Calculated properties

rev-vdW-DF2 run on Ru4CoIr7 (C2) finished: density of electronic states g(E) within roughly 0.4 eV on either side of the Fermi level = 0.981 states/eV per atom
rMS-RPBEl run on VAu4 (C2/m) finished: density of electronic states g(E) within roughly 0.4 eV on either side of the Fermi level = 0.509 states/eV per atom, highest spin moment of any atom = 2.072 μ_B; vs lab value: VAu4 (I4/m): ordered moment = 1 μB (for V, pulsed-field magnetization)
rev-vdW-DF2 run on Pt3SeS3Te2 (P3m1), P3m1 order with 0% unlike pairs finished: density of electronic states g(E) within roughly 0.4 eV on either side of the Fermi level = 0.334 states/eV per atom, configurational energy relative to the ordered P3m1 structure containing 33% unlike pairs = 9.048 meV atom⁻¹
DFT-r2SCAN run on SrCu4Sn2 (I4/mcm), +2.4% biaxial (001) strain at constant perpendicular cell length finished: density of electronic states g(E) within roughly 0.4 eV on either side of the Fermi level = 0.296 states/eV per atom, half-trace of the in-plane stress tensor (compression negative) = 3.919 GPa